Calculated properties

| crystal | space group | system | theory | remark | result | measured |
|---|---|---|---|---|---|---|
| hexagonal ordered TiSi₀.₅Ge₀.₅ | P6̄m2, No. 187 | As-on-Ge substitution, 25% As | GGA-PBEsol | - | lattice constant a 3.499 Å; lattice constant c 6.391 Å; mean distance from the doped site to its 6 nearest neighbours 2.577 Å; change in volume per atom -0.002 % | - |
| orthorhombic perovskite BaS₃Zr | - | - | GGA-PBEsol | - | volume 24 Å³ per atom | - |
| hexagonal SSeW | P6̄m2, No. 187 | As-on-S substitution (site 1 of 2), 1 in 12 | r²SCAN | doubtful: it includes the strain energy of another functional's geometry | substitution energy 2.1 eV | - |
| GaSe | C2/m | sheet, 1 layer | LDA | - | theoretical band gap 1.7 eV | GaSe (monolayer, P-6m2): band gap = 3.5 eV (monolayer, film, scanning tunnelling spectroscopy) |
| tetragonal ordered ZnSe₀.₅S₀.₅ | P4̄m2, No. 115 | - | GGA-PBE | - | highest zone-centre vibration of the computed cell 284.3 cm⁻¹; energy of mixing from ZnS and ZnSe in the F-43m structure 10.09 meV/atom | - |
| Zr3S2Se4 | R3 | Sb substituting for S (site 2 of 2), 1 in 8 | r2SCAN+D3(BJ)-ATM | doubtful | substitution energy 3.4 eV | - |
| orthorhombic Ge₆Si₅Sn | Pmm2, No. 25 | neutral native Sn interstitial, 24-atom cell | r²SCAN | - | theoretical gap between filled and empty levels 0.000 eV | - |
| Ca2NH | P-3m1 | (11-20) surface, 5.3 Å film | MACE-MPA-0 (machine-learned potential) | - | surface energy 1.0 J/m² | - |
| (001) rocksalt NY surface | Fm3̄m, No. 225 | 12.1 Å film | HSE06@PBE | - | theoretical smallest direct gap 1.300 eV | bulk NY (Fm-3m): smallest direct gap = 1.45 eV (powder, optical absorption edge) |
| monoclinic C₅Ge₅Si₂ | Pm, No. 6 | neutral C vacancy (site 5 of 5), 24-atom cell | GGA-PBEsol | - | density of states within about 0.4 eV of the Fermi level 0.152 states/eV per atom | - |
| rhombohedral Al₂CoRu | R3̄m, No. 166 | Fe-on-Co substitution, 1 in 8 | GGA-PBEsol | - | density of states within about 0.4 eV of the Fermi level 0.603 states/eV per atom; spin polarisation near the Fermi level -18.95 %; net spin moment of the cell 2.603 μB; largest spin moment on one atom 1.768 μB | - |
| (010) monoclinic C₂CaMgN₄ surface | C2/m, No. 12 | 8.6 Å film | GGA-PBE | - | ionization potential 4.6 eV | - |
| orthorhombic CaGeSr | Pnma, No. 62 | neutral Ca vacancy, 24-atom cell | GGA-PBE | doubtful: the moment doesn't fit the electron count, so bands are partly filled on this k-mesh | net spin moment of the cell 1.155 μB; largest spin moment on one atom 0.058 μB | - |
| rhombohedral CNNbZr | R3m, No. 160 | neutral C on the N site, 28-atom cell, from the pure elements | SevenNet-0 (machine-learned potential) | - | defect formation energy 1.1 eV | - |
| γ-brass Ir₂Zn₁₁ | - | Ni-on-Ir substitution, 1 in 4 | GGA-PBE | - | density of states within about 0.4 eV of the Fermi level 0.253 states/eV per atom | - |
| (001) α-Cr surface | - | 7.0 Å film | rev-vdW-DF2 | doubtful | work function 4.4 eV | Cr (α, bcc, Im-3m): work function = 4.5 eV |